Computed values

With rVV10, we obtain for hexagonal Nb$_{4}$C$_{2}$SnS [P-6m2, hexagonal] an average volume per atom of 15.3 A^3/atom.
Calculations on SnB2TiSe6 [R-3] with SOGGA yield a Hill shear modulus of 21.90 GPa, a polycrystalline Young's modulus (Hill) of 57.24 GPa, a second-order elastic constant C$_{11}$ of 107.0 GPa, a second-order elastic constant C$_{12}$ of 44.07 GPa, a second-order elastic constant C$_{13}$ of 36.74 GPa and a second-order elastic constant C$_{33}$ of 45.32 GPa.
Calculations on BaAl2Te4 [I422] with PET-OMAD-S (machine-learned potential) yield an average volume per atom of 34.0 A^3/atom. Measurements on BaAl2Te4 (P4/nbm) find a volume of 34.77 Å³/atom (diffraction).
With HSE, we obtain for orthorhombic ordered SnSe$_{0.5}$S$_{0.25}$Te$_{0.25}$ [Cmmm, orthorhombic] a formation enthalpy of -0.33 eV/atom.
Calculations on orthorhombic BiAuRbCs [Ama2, orthorhombic] (lattice fixed to that of CsKAuBi) with HSE yield a calculated E$_{gap}$ of 1.47 eV.
With GGA-PBEsol, we obtain for tetragonal AlIn$_{4}$CuTe$_{8}$ [P-42m, tetragonal] an average volume per atom of 32.9 A^3/atom.
Calculations on Ge2BiInSe5 [Cm] with GGA-PBEsol yield an average volume per atom of 25.5 A^3/atom.
Calculations on monoclinic LiTa$_{2}$ [P2$_{1}$/m, monoclinic] (at 5 GPa) with r²SCAN yield an average volume per atom of 16.8 A^3/atom.